{"compound": "zinc germanium dinitride (ZnGeN2)", "space_group": "R-3m, #166", "method": "PBE", "remark": "without LO-TO splitting", "maximum zone-center phonon frequency (no LO-TO splitting) [cm-1]": 596, "lab value": "ZnGeN2 (Pna21): highest zone-centre phonon = 785.9 cm⁻¹ (single crystal, polarized micro-Raman)"}
{"compound": "Ca2N2Zn", "space_group": "I4/mmm, #139", "system": "ε_biax = +1.6% in the (001) plane, all other strains zero", "method": "GLLB-SC", "calculated Eg (direct) [eV]": 2.515, "lab value": "unstrained Ca2N2Zn (crystalline Ca2N2Zn, I4/mmm): smallest direct gap = 1.9 eV (powder)"}
{"compound": "tetra-auricupride (AuCu)", "system": "+1.5% equibiaxial strain in (001)", "method": "PBEsol", "minimum optical phonon frequency ω_min at the Γ point (imaginary modes negative) [cm-1]": 162.2}
{"compound": "2H-carborundum", "method": "PBEsol", "remark": "without LO-TO splitting", "maximum zone-center phonon frequency (no LO-TO splitting) [cm-1]": 828, "lab value": "SiC (3C (zinc blende), F-43m): highest zone-centre phonon = 797.5 cm⁻¹ (292 K, FTIR reflectance)"}
{"compound": "diindium trisulfide (In2S3)", "space_group": "R-3c, #167", "method": "rSCAN", "hole effective mass (harmonic mean over directions) [m_e]": 0.706}
{"compound": "AlN2Sc", "space_group": "R-3m, #166", "method": "LDA", "average volume per atom [Å^3/atom]": 9.5}
{"compound": "wurtzite zinc monoxide", "system": "pressure: 12 GPa", "method": "Tersoff (force field)", "average volume per atom [Å^3/atom]": 11.0, "lab value": "ZnO (P63mc) at ambient pressure: volume = 11.90 Å³/atom (293 K, diffraction)"}
{"compound": "V", "space_group": "Im-3m", "method": "PBE", "mean density of states in a window of roughly ±0.2 eV centred on EF [states/eV per atom]": 1.785, "mean Fermi velocity ⟨vF⟩ [10⁵ m/s]": 3.927, "arithmetic mean of the Voigt and Reuss shear moduli [GPa]": 33.16, "aggregate Young's modulus Y (VRH) [GPa]": 93.75, "second-order elastic constant C11 [GPa]": 269.5, "second-order elastic constant C12 [GPa]": 136.9, "lab value": "shear modulus = 47.1 GPa, Young's modulus = 132 GPa, C11 = 232 GPa (bcc), C12 = 119 GPa (cubic, single crystal, 293 K)"}